Calculated properties

Rh2ZnGe (Fm-3m); r2SCAN; electronic density of states near the Fermi level (within about 0.2 eV) 0.469 states/eV per atom; average vF 4.244 10⁵ m/s; isotropically averaged Drude plasma energy 5.142 eV; directionally averaged resistivity–mean free path product 13.85 10⁻¹⁶ Ω m²
hexagonal FrYS2 (P6_3/mmc); LAK (remark: doubtful: it includes the strain energy of another functional's geometry); E_form -2.12 eV/atom
monoclinic Pb4Se2STe (Cm), uniaxial strain ε = -1% along [001]; r2SCAN; elastic strain energy 0.480 meV/atom; longitudinal stress in uniaxial tension (+) or compression (−) -0.520 GPa
tetragonal CsAgMgTe2 (I-4m2), uniaxial strain ε = +3% along [100]; PBEsol; εs 11.0
Ga2SeS (P2/m); rVV10; E_form -0.64 eV/atom
Ti6AuTe2 (P-62m); HSE06; calculated band-gap energy 0.00 eV
orthorhombic VGa (Cmmm); PBEsol (remark: doubtful: it relaxed to a cell whose proportions differ from the given one's by over 8%); electronic density of states near the Fermi level (within about 0.2 eV) 0.707 states/eV per atom; average vF 4.027 10⁵ m/s; VRH shear modulus G 67.77 GPa; Hill-averaged Young's modulus 178.9 GPa; ν (Hill average) 0.320; longitudinal sound velocity vl (polycrystalline) 5.871 km s⁻¹
rhombohedral MgZnAl4O8 (R3m); PBEsol (remark: without LO-TO splitting); ω_max(Γ) 770 cm⁻¹
Ca3Cd2 (P-3m1); PBEsol (remark: without LO-TO splitting); ω_max(Γ) 179 cm⁻¹
rhombohedral PbHgZn2S4 (R3m); PBEsol+U; mean atomic volume 23.3 Å^3/atom
monoclinic AgVF6 (C2/m); PBEsol (remark: doubtful); lowest Γ-point phonon frequency excluding acoustic modes (imaginary reported as negative) -34.87 cm⁻¹; mean high-frequency relative permittivity 4.499; n∞ (orientational average) 2.121
orthorhombic Mg4MoTeO10 (Amm2); rSCAN (remark: doubtful: it includes the strain energy of another functional's geometry); E_form -2.38 eV/atom
cubic ScRhTe (F-43m); PBEsol+DMFT; maximum dynamically screened moment of a d shell in the paramagnetic state 0.025 μ_B; max. instantaneous d moment 1.102 μ_B
InAl3N2Sb2 (R3m); HSE12s; calculated band-gap energy 0.00 eV
TiSi3C4 (Amm2); LDA; calculated band-gap energy 1.37 eV
tetragonal Ga5P4As (I-4); GFN1-xTB (tight binding) (remark: without LO-TO splitting); ω_max(Γ) 339 cm⁻¹
rhombohedral In4GaAsSb4 (R3m), at 4.5 GPa; r2SCAN; electronic density of states near the Fermi level (within about 0.2 eV) 0.025 states/eV per atom
MgZn7S5Se3 (P3m1); AM05 (remark: doubtful: it includes the strain energy of another functional's geometry); E_form -0.76 eV/atom
RbAuF6 (R-3); vdW-DF-C09; compression modulus 30 GPa
MgCdSc8Zr2 (I4/mmm), +1.6% biaxial strain in the (110) plane; r2SCAN; lowest Γ-point phonon frequency excluding acoustic modes (imaginary reported as negative) 69.42 cm⁻¹
Mg2Zn2STe2Se (Pm); LDA; calculated smallest valence-to-conduction band gap at the same k-point 0.746 eV
monoclinic AlPt2Si2 (C2/m); HSE06 (remark: without LO-TO splitting); ω_max(Γ) 478 cm⁻¹
tetragonal MgLiN (P4_2/mmc); HSE06; calculated band-gap energy 1.89 eV [experimental value: MgLiN (alloy, Fm-3m): band gap 3.2 eV (photoacoustic spectroscopy)]
tetragonal CsBaCl3 (P4/mbm), keeping the CsSrCl3 lattice; PBEsol; lowest Γ-point phonon frequency excluding acoustic modes (imaginary reported as negative) -50.94 cm⁻¹; mean high-frequency relative permittivity 2.831; n∞ (orientational average) 1.683; signed birefringence (nε − nω) 0.038